Computed values

cubic Sb3Ti13 (Fm-3)
functional: PBE
calculated energy gap: 0.00 eV

cubic FeTe4Zn3 (P-43m)
functional: PBE
largest local moment: 3.13 μ_B
magnetisation μ0M: 0.00 T
Fermi-level spin polarization magnitude: 0.0 %
ferromagnetic stabilization energy relative to the lowest competing magnetic order: -22 meV per magnetic atom

orthorhombic Cl2ORe (Immm)
functional: r2SCAN+rVV10
formation energy per atom: -1.13 eV/atom

SrThI6 (P-31c)
functional: r2SCAN+rVV10
atomic volume: 45.7 Å^3/atom

tetragonal O3U (P4/mbm), no spin
functional: r2SCAN
atomic volume: 18.2 Å^3/atom
measured: O3U (Pm-3m): volume 17.82 Å³/atom (diffraction)

CdHfF6 (R-3)
functional: r2SCAN+U
atomic volume: 16.8 Å^3/atom

orthorhombic CsKPt3Se4 (Fmm2)
functional: r2SCAN
electronic dielectric permittivity εel (r2SCAN meta-GGA): 6.76

trigonal BiIr2SbZr2 (P3m1)
functional: r2SCAN+D4
atomic volume: 21.5 Å^3/atom

hexagonal BaCa2Si3Zn3 (P-6m2)
functional: r2SCAN
formation energy per atom: -0.47 eV/atom

BaCuScS3 (Cmcm)
functional: r2SCAN+rVV10
D_calc: 4.50 g/cm3
formation energy ΔEcp relative to the most competing phases: -76 meV/atom
E_coh: 5.22 eV/atom

cubic Cu2ZnZr (Fm-3m)
functional: the RPA on formation and cohesion (on PBEsol's orbitals)
RPA atomization energy per atom: 3.63 eV/atom

tetragonal FeIrMn4 (P4/mmm)
functional: r2SCAN
magnetic moment: 0.96 μB per atom

tetragonal CdLi6Se4 (P-42m)
functional: HSEsol
calculated smallest valence-to-conduction band separation at the same k-point: 3.01 eV
D_calc: 3.64 g/cm3
formation energy ΔEcp relative to the most competing phases: 44 meV/atom

BaB2O3F2 (P321)
functional: PBE
magnetic moment: 0.00 μB per atom

monoclinic LuNbO6Sr2 (P21/c)
functional: HSE06
magnetic moment: 0.00 μB per atom

hexagonal As3Ge2HfLa3 (P63/mcm)
functional: r2SCAN
D_calc: 7.37 g/cm3
formation energy ΔEcp relative to the most competing phases: 241 meV/atom
E_coh: 4.98 eV/atom
electronic DOS g(EF): 0.69 per eV per atom

LiBaH3 (Pm-3m)
functional: r2SCAN
G-modulus: 41.1 GPa
E-modulus: 91 GPa

TaCoCuAl4 (P4/mmm)
functional: r2SCAN
D_calc: 6.71 g/cm3
E_coh: 4.77 eV/atom
electronic DOS g(EF): 0.27 per eV per atom

triclinic Cs6Pb3Sn4Tl2 (P1)
functional: HSE06
calculated energy gap: 0.89 eV

cubic CsMgAsO4·6H2O (F-43m)
functional: r2SCAN+rVV10
atomic volume: 10.4 Å^3/atom
measured: volume 10.49 Å³/atom (293 K, diffraction)

NiB (Cmcm)
functional: r2SCAN+rVV10
magnetic moment: 0.00 μB per atom

delafossite CuLaO2
functional: PBE
D_calc: 5.30 g/cm3
formation energy ΔEcp relative to the most competing phases: -26 meV/atom
E_coh: 5.81 eV/atom

AlSiCN (P3m1)
functional: HSE06
calculated energy gap: 1.49 eV

orthorhombic CsHgSe3Y (Cmcm)
functional: PBE
formation energy per atom: -1.25 eV/atom

rhombohedral Co3La (R-3m)
functional: r2SCAN
largest local moment: 1.86 μ_B
magnetisation μ0M: 0.71 T
Fermi-level spin polarization magnitude: 55 %
ferromagnetic stabilization energy relative to the lowest competing magnetic order: 56 meV per magnetic atom

orthorhombic F2V (Pbcn)
functional: r2SCAN+U
largest local moment: 2.28 μ_B
magnetisation μ0M: 0.00 T
ferromagnetic stabilization energy relative to the lowest competing magnetic order: -12 meV per magnetic atom

trigonal LiMnSe2 (P3m1)
functional: r2SCAN+rVV10
magnetic moment: 1.00 μB per atom

cubic Eu2O6TiW (Fm-3m)
functional: r2SCAN
remark: the magnetic order is undecided
largest local moment: 6.78 μ_B
magnetisation μ0M: 1.31 T
Fermi-level spin polarization magnitude: 16 %
ferromagnetic stabilization energy relative to the lowest competing magnetic order: -4 meV per magnetic atom

trigonal EuMg2Sb2 (P-3m1)
functional: r2SCAN
D_calc: 5.00 g/cm3
E_coh: 3.06 eV/atom

triclinic BaCCo2O6 (P1)
functional: r2SCAN+U
D_calc: 4.85 g/cm3
formation energy ΔEcp relative to the most competing phases: 87 meV/atom

hexagonal NiSe (P63/mmc), double counting: following, kelvin: 600
functional: PBEsol+DMFT at 600 K, paramagnetic
DMFT bandgap Eg in the PM phase: 0.0 eV
DMFT mass enhancement 1/Z: 1.5
DMFT electronic specific heat coefficient per formula unit: 4.7 mJ/(mol K²)
largest PM-state long-lived site magnetic moment along one axis calculated with DMFT: 0.2 μ_B
largest unscreened (instantaneous) local moment along one axis within DMFT: 1.06 μ_B

RaCu2ThSe4 (C2/m)
functional: DD-r2SCANH with spin-orbit coupling
DD-r2SCANH minimum direct gap minus fundamental gap: 0.24 eV